DFT results

We ran DFT (PBEsol) on Hf4Al2CF (P-3m1) (remark: without LO-TO splitting) and found that its highest Γ-point phonon frequency is 625 cm^-1.

We ran r2SCAN+D3(BJ) on triclinic PtS2Cl6 (P-1) (external pressure of 4 GPa) (remark: without LO-TO splitting) and found that its highest Γ-point phonon frequency is 498 cm^-1.

When orthorhombic NbW3 (Immm) is calculated with DFT (r2SCAN) (remark: without LO-TO splitting), the highest Γ-point phonon frequency is 264 cm^-1.

We ran DFT (PBEsol) on Ge3Pb5 (P-43m) (remark: without LO-TO splitting) and found that its highest Γ-point phonon frequency is 174 cm^-1.

When Nb (Fd-3m) is calculated with DFT (r2SCAN) (remark: without LO-TO splitting), the highest Γ-point phonon frequency is 343 cm^-1.

When monoclinic ordered Ge0.25Si0.75 (Cm) is calculated with DFT (r2SCAN) (remark: without LO-TO splitting), the highest Γ-point phonon frequency is 501 cm^-1. In the lab, Ge0.25Si0.75 (diamond-type random alloy, Fd-3m) shows a highest zone-centre phonon of 502 cm⁻¹ (film, 300 K, Raman scattering).

When tetragonal VCrNi8 (P4/m) ((001)-plane biaxial strain: -2.4%) is calculated with SevenNet-0 (machine-learned potential) (remark: without LO-TO splitting), the highest Γ-point phonon frequency is 286 cm^-1.

When cubic ordered Cd0.75Zn0.25O (P-43m) ((110)-plane biaxial strain: +1%) is calculated with DFT-LDA (remark: without LO-TO splitting), the highest Γ-point phonon frequency is 512 cm^-1.